YNiAl in P-62m
functional: r²SCANh
V/N: 18.0 Å^3/atom

FeB-type LaSi in Pnma
functional: vdW-DF2
V/N: 27.6 Å^3/atom
experiment: volume 25.16 Å³/atom (diffraction)

orthorhombic LaFeO3 in Pnma
functional: HSE06 hybrid DFT
V/N: 12.1 Å^3/atom
experiment: volume 12.14 Å³/atom (275 K, diffraction)

Ba4Ga4SnSe12 in P-421c
functional: RPBE
V/N: 31.9 Å^3/atom
experiment: volume 28.69 Å³/atom (153 K, diffraction)

CeCu2Si2 in I4/mmm
functional: r²SCAN+D3
V/N: 16.1 Å^3/atom
experiment: volume 16.59 Å³/atom (198 K, diffraction)

fcc Au
functional: vdW-DF2
V/N: 20.5 Å^3/atom
experiment: volume 16.88 Å³/atom (293 K, diffraction)

BN in F-43m
functional: r²SCAN-L
V/N: 5.9 Å^3/atom
experiment: volume 5.91 Å³/atom (diffraction)

YSAG (Y3Sc2Al3O12)
functional: vdW-DF2
V/N: 12.4 Å^3/atom
experiment: volume 11.55 Å³/atom (diffraction)

half-Heusler LuPtBi in F-43m
functional: HSE06+D3
V/N: 23.0 Å^3/atom

thenardite-type Ag2SO4
functional: RPBE
V/N: 18.5 Å^3/atom
experiment: volume 13.40 Å³/atom (diffraction)

RbPSe6 in Pca21
functional: GGA-PBEsol
V/N: 28.1 Å^3/atom
experiment: volume 28.92 Å³/atom (293 K, diffraction)

K2O2 in Cmce
functional: HSE06 hybrid DFT
V/N: 18.9 Å^3/atom
experiment: volume 19.10 Å³/atom (diffraction)

Ba5In4Te4S7 in Imm2
functional: r²SCAN+D3
V/N: 31.7 Å^3/atom
experiment: volume 31.43 Å³/atom (293 K, diffraction)

Hg7InS6Cl5 in P-1
functional: rev-vdW-DF2
V/N: 25.8 Å^3/atom
experiment: volume 25.02 Å³/atom (293 K, diffraction)

double perovskite Ca3WO6
functional: BLYP
V/N: 13.5 Å^3/atom
experiment: volume 12.91 Å³/atom (diffraction)

CoS2 in Pa-3
functional: r²SCAN+rVV10
V/N: 13.9 Å^3/atom
experiment: volume 14.16 Å³/atom (295 K, diffraction)

C in Fd-3m
functional: vdW-DF3-opt2
V/N: 5.7 Å^3/atom
experiment: volume 5.67 Å³/atom (diffraction)

Si2ON2 in Cmc21
functional: SCAN
V/N: 11.8 Å^3/atom
experiment: volume 11.76 Å³/atom (diffraction)

KZn4(BO3)3 in P2/c
functional: PBE+D3
V/N: 12.8 Å^3/atom
experiment: volume 12.70 Å³/atom (diffraction)

CoGa3 in P42/mnm
functional: r2SCAN meta-GGA
V/N: 15.3 Å^3/atom
experiment: volume 15.64 Å³/atom (diffraction)

tetragonal KHF2
functional: DFT-LDA
V/N: 12.1 Å^3/atom
experiment: volume 13.68 Å³/atom (diffraction)

β-LiGaO2
functional: revPBE+D3
V/N: 10.8 Å^3/atom
experiment: volume 10.75 Å³/atom (diffraction)

BaMnO3 in P63mc
functional: GGA-PBE
V/N: 13.8 Å^3/atom
experiment: BaMnO3 (P63/mmc): volume 13.03 Å³/atom (diffraction)

α-BeSO4
functional: GGA-PBE
V/N: 12.3 Å^3/atom
experiment: volume 11.59 Å³/atom (diffraction)

Ag8SiS6 in Pna21
functional: r²SCAN+D4
remark: it relaxed far from the starting structure
V/N: 19.4 Å^3/atom
experiment: volume 19.59 Å³/atom (diffraction)

zircon-type YCrO4
functional: DFT-LDA
V/N: 12.6 Å^3/atom
experiment: volume 13.17 Å³/atom (diffraction)

cubic PbF2
functional: r²SCAN-L
V/N: 17.5 Å^3/atom
experiment: volume 17.38 Å³/atom (diffraction)

LaB4 in P4/mbm
functional: rev-vdW-DF2
V/N: 11.1 Å^3/atom
experiment: volume 11.21 Å³/atom (diffraction)

calcite-type FeBO3
functional: HSE06+D3
remark: D3 may have made this false
V/N: 8.8 Å^3/atom
experiment: volume 8.95 Å³/atom (diffraction)

rock-salt EuTe in Fm-3m
functional: r²SCAN+D3
V/N: 34.5 Å^3/atom
experiment: volume 35.68 Å³/atom (diffraction)

rock-salt RbI in Fm-3m
functional: BLYP
V/N: 56.2 Å^3/atom
experiment: volume 49.21 Å³/atom (diffraction)

Magnéli phase V5O9 in P-1
functional: r²SCAN0
V/N: 10.0 Å^3/atom
experiment: volume 10.09 Å³/atom (diffraction)